DFT results

PBEsol run on Zr3SiO8 (Amm2, no. 38) finished: cell volume per atom = 10.7 A^3/atom
PBE+D4 run on CsCl (F-43m, no. 216) (remark: doubtful: it includes the strain energy of another functional's geometry) finished: relative energy (rocksalt phase = 0) = 117.9 meV per atom
PBE0@PBE run on SnHf3S8 (P-3m1, no. 164), +3% biaxial strain in (0001), no Poisson relaxation finished: calculated minimum direct band gap = 3.380 eV
PET-OMAD-S (machine-learned potential) run on ordered Si0.5Sn0.5 (Cm, no. 8) finished: cell volume per atom = 26.6 A^3/atom
r2SCAN run on WGeSi (Cmcm), +2% biaxial strain in the (010) plane finished: length of lattice vector a = 4.719 angstrom, length of lattice vector b = 7.930 angstrom, lattice parameter c = 4.716 angstrom, volumetric mass density = 10.71 g/cm3, mean nearest-neighbour (NN) spacing = 2.608 angstrom, shortest center-to-vertex distance in the W coordination polyhedron = 2.638 angstrom
PBE run on BiBa2SbO6 (P4/mmm, no. 123), shear strain of +3.6% between the [001] and [110] directions finished: mean density of states in a window of roughly ±0.2 eV centred on EF = 0.161 states/eV per atom, strain energy = 3.595 meV per atom, stress in shear = 1.835 GPa
PBEsol run on Bi6YNa (P4/mmm, no. 123), -3% biaxial strain in (001), no Poisson relaxation (remark: doubtful) finished: strain energy = 19.46 meV per atom
PBEsol run on ZnCdGeO4 (Imma, no. 74) finished: ΔHf = -1.40 eV/atom
vdW-DF-cx run on VTa3S10 (P4mm, no. 99), at 2 GPa finished: mean density of states in a window of roughly ±0.4 eV centred on EF = 0.497 states/eV per atom, spin polarisation near the Fermi level = 9.03 %
PBE+D3(BJ) run on HfVSSe3 (P3m1), -0.5% uniaxial strain along [1-100] finished: magnetic moment per atom = 0.17 μB per atom
PBE run on Zn3Cd2MgO6 (C222, no. 21), (010) biaxial strain, ε = +1% finished: distance from zinc to the furthest atom in its first coordination sphere = 2.035 angstrom, ε⊥ (normal to the (010) plane) = -1.564 %
PBE run on InCu (P3m1, no. 156) finished: calculated band gap = 0.00 eV
r²SCAN+rVV10 run on Cr2OSeI2 (Pmm2, no. 25) finished: magnetic moment per atom = 1.00 μB per atom
rigid-ion Morse (force field) run on ZrGeO4 (Cmmm, no. 65), +2% uniaxial strain parallel to [100] finished: cell volume per atom = 11.1 A^3/atom; vs observed: unstrained ZrGeO4 (I41/a): volume 10.41 Å³/atom (diffraction)
GFN1-xTB (tight binding) run on In6PAs5 (P3m1, no. 156), (0001) biaxial strain, ε = -1.2% finished: strain energy = 2.098 meV per atom, mean biaxial stress (tension positive) = -1.021 GPa
HSE06@PBE run on ordered Ga0.75Al0.25N (P-43m, no. 215) finished: calculated minimum direct band gap = 3.402 eV; vs observed: Ga0.75Al0.25N (alloy, P63mc): band gap 3.95 eV (film, 106 nm, 300 K, spectroscopic ellipsometry)
PET-OMat-S (machine-learned potential) run on NbW3Si8 (C2/m, no. 12) finished: cell volume per atom = 13.9 A^3/atom
PET-OMat-S (machine-learned potential) run on Cu2AgIr (Pmm2, no. 25) finished: lowest q = 0 optical phonon frequency ν_opt (minus sign if imaginary) = 85.54 cm-1
PBEsol run on TiWO5 (Pm), at 5 GPa finished: calculated minimum direct band gap = 1.541 eV
PBEsol run on Mn2Y2S7 (Fd-3m, no. 227) finished: magnetic moment per atom = 0.55 μB per atom
PBE+D3(BJ) run on MgSiSb2 (R3m, no. 160) finished: ΔHf = 0.15 eV/atom
PBE run on CoNiGeSi (Pmc21), -1.5% uniaxial strain along [100] finished: distance from nickel to the furthest atom in its first coordination sphere = 2.792 angstrom, mean transverse strain ε_trans = 0.605 %
PBE run on La2YTi3O9 (P-3m1) finished: volumetric mass density = 5.953 g/cm3, mean nearest-neighbour (NN) spacing = 2.118 angstrom, length of lattice vector a = 5.568 angstrom, lattice parameter c = 6.798 angstrom, average of the 6 shortest interatomic distances from the Ti site = 1.967 angstrom
PBE+D3(BJ) run on Al4TeSe2S (P3m1) finished: ΔHf = -0.59 eV/atom